DFT results

Measurements on CuWO4 (P-1) find a band gap of 2.3 eV. Calculations on triclinic copper tungstate with AM05 yield a theoretical VBM–CBM gap of 0.48 eV. Calculations on MnP-type IrSi in Pnma with revTPSS yield a theoretical VBM–CBM gap of 0.00 eV. Measurements on FeOCl (Pmmn) find a band gap of 1.9 eV. With HSE, we obtain for orthorhombic iron oxychloride in Pmmn (on the r2SCAN+U+rVV10 structure) a theoretical VBM–CBM gap of 2.93 eV. In experiments on KAg2PS4 (I-42m), the optical gap is 2.92 eV (at an unstated temperature, from a Tauc plot). With G0W0 from r²SCAN, plus r²SCAN's shift by spin-orbit coupling, we obtain for tetragonal KAg₂PS₄ in I-42m (on the r2SCAN structure) a theoretical VBM–CBM gap of 2.48 eV. With HSE, we obtain for orthorhombic CsPbI₂Br in Pnma (on the r2SCAN+rVV10 structure) a theoretical VBM–CBM gap of 2.38 eV. Measurements on CdGeP2 (I-42d) find a band gap of 1.72 eV. Calculations on chalcopyrite cadmium germanium phosphide in I-42d (on the r2SCAN structure) with HLE17 yield a theoretical VBM–CBM gap of 1.08 eV. As measured, Cd3P2 (P42/nmc) has a band gap of 0.5 eV (bulk). With r²SCANh, we obtain for α-cadmium phosphide in P4₂/nmc a theoretical VBM–CBM gap of 0.84 eV. With vdW-DF3-opt2, we obtain for triclinic tungsten oxytetrafluoride in P-1 a theoretical VBM–CBM gap of 4.34 eV. With HSE, we obtain for delta-CsPbI3 in Pnma (on the r2SCAN+rVV10 structure) a theoretical VBM–CBM gap of 3.20 eV. With PBE0, we obtain for trigonal sodium sulfite in P-3 a theoretical VBM–CBM gap of 7.22 eV. When Ga4SnS7 (Pc) is measured, the band gap is 3.1 eV. Calculations on Ga4SnS7 in Pc (on the r2SCAN structure) with DD-r²SCANH with spin-orbit coupling yield a theoretical VBM–CBM gap of 3.76 eV. When Tl2CdSnSe4 (I-42m) is measured, the band gap is 1.39 eV (optical). Calculations on tetragonal thallium cadmium tin selenide Tl₂CdSnSe₄ in I-42m (on the r2SCAN+rVV10 structure) with G0W0 from r²SCAN yield a theoretical VBM–CBM gap of 1.58 eV. In experiments on Tl2Te3 (C2/c), the band gap is 0.68 eV. Calculations on monoclinic dithallium tritelluride in Cc (on the r2SCAN+rVV10 structure) with QSGW with the vertex yield a theoretical VBM–CBM gap of 0.73 eV. Experimentally, RuP4 (P-1) has a band gap of 0.64 eV (h, triclinic, powder, 400 to 550 K, thermal gap, twice the resistivity activation energy, resistivity vs temperature). Calculations on β-ruthenium tetraphosphide in P-1 with revPBE+D3 yield a theoretical VBM–CBM gap of 1.10 eV. With HSEsol, we obtain for chalcocyanite (copper sulfate) a theoretical VBM–CBM gap of 3.71 eV. In the lab, NaSbS2 (C2/c) shows an optical gap of 1.73 eV (at room temperature, by diffuse reflectance, on a powder). Calculations on alpha-sodium antimony disulfide (on the r2SCAN structure) with B3LYP yield a theoretical VBM–CBM gap of 2.03 eV.